Calculated properties

Y4RuPt6Ge6 (Im-3m, cubic) was studied in r²SCAN, where its cell volume per atom equals 17.7 Å³ per atom.

Within r²SCAN, NbMn3Al8 (Pmmm) is found to have an E_form of -0.22 eV atom⁻¹.

Within r²SCAN, Ba2Sc2Te5 (Cmcm, orthorhombic) is found to have a cell volume per atom of 35.3 Å³ per atom.

K2Na2VMo3O12 (Fmmm, orthorhombic) was studied in r²SCAN, where its crystal density equals 4.73 g cm⁻³, its decomposition energy (negative if stable) equals 41 meV/atom, its cohesive energy equals 5.23 eV atom⁻¹ and its DOS at the Fermi level equals 0.21 per eV per atom.

Ti2CrSn4 (Cmce, orthorhombic) was studied in r²SCAN, where its crystal density equals 7.00 g cm⁻³, its decomposition energy (negative if stable) equals 64 meV/atom, its cohesive energy equals 3.85 eV atom⁻¹ and its DOS at the Fermi level equals 0.40 per eV per atom.

Within r²SCAN, A15 V3Si (Pm-3n) is found to have a cell volume per atom of 12.8 Å³ per atom. Experimentally, it has a volume of 13.03 Å³/atom (diffraction).

Within r²SCAN, NaMg4 (P21/m, monoclinic) is found to have a magnetization M of 0.00 μ_B/atom.

Within r²SCAN, MoSiC2 (R3m, rhombohedral) is found to have a crystal density of 5.94 g cm⁻³, a decomposition energy (negative if stable) of 376 meV/atom and a cohesive energy of 6.23 eV atom⁻¹.

Within r²SCAN, BaCoN (Pnma, orthorhombic) is found to have a cell volume per atom of 20.7 Å³ per atom.

Pt5Si2 (I4/m, tetragonal) was studied in the learned potential PET-MAD, at its own relaxed structure and not DFT's, where its MLIP-relaxed volume equals 15.80 Å³ per atom, its formation energy ΔE_f with structures relaxed and evaluated by a machine-learned interatomic potential equals -0.653 eV atom⁻¹ and its energy relative to competing phases from a machine-learning potential at its own optimized geometries equals 5 meV/atom.

Cs2K4CdP2Te (R-3m, rhombohedral) was studied in r²SCAN, where its E_form equals -0.67 eV atom⁻¹.

Within HSE, Th6P5 (C2/m, monoclinic) (ISPIN = 1) is found to have a crystal density of 8.79 g cm⁻³.

Within r²SCAN, Mg2VO4 (Cm) is found to have a cell volume per atom of 10.4 Å³ per atom.

Within r²SCAN, SnGe2 (P63/mmc) is found to have a cell volume per atom of 22.5 Å³ per atom.

Y2CrCo3 (R-3m, rhombohedral) (double counting: fixed, bands: pbesol, kelvin: 600) was studied in PBEsol+DMFT at 600 K with a fixed double counting, where its share of the density of states projected onto magnetic ions at the poorer gap edge in dynamical mean-field theory (0 if there is no gap or a wide band sets it) equals 0.00 %.

Within the learned potential PET-MAD, at its own relaxed structure and not DFT's, LuPd2 (P41212, tetragonal) is found to have a MLIP-relaxed volume of 18.31 Å³ per atom, a formation energy ΔE_f with structures relaxed and evaluated by a machine-learned interatomic potential of -0.816 eV atom⁻¹ and an energy relative to competing phases from a machine-learning potential at its own optimized geometries of 157 meV/atom.